In experiments on BaTiO3 (Pm-3m), the volume is 13.14 Å³/atom (298 K, diffraction). At the PBEsol level, cubic perovskite BaTiO3 shows a mean atomic volume of 12.8 Å³/atom.

According to PBEsol, InB2Al3P6 (Cm) has a mean atomic volume of 17.8 Å³/atom.

When In2O3 (R-3c) is measured, the volume is 12.61 Å³/atom (diffraction). At the SevenNet-0 (machine-learned potential) level, rhombohedral In2O3 shows a mean atomic volume of 13.3 Å³/atom.

Experiment gives TiO2 (P42/mnm) a volume of 10.41 Å³/atom (diffraction). At the PBE+U level, TiO2 (P4_2/nmc) shows a mean atomic volume of 10.3 Å³/atom.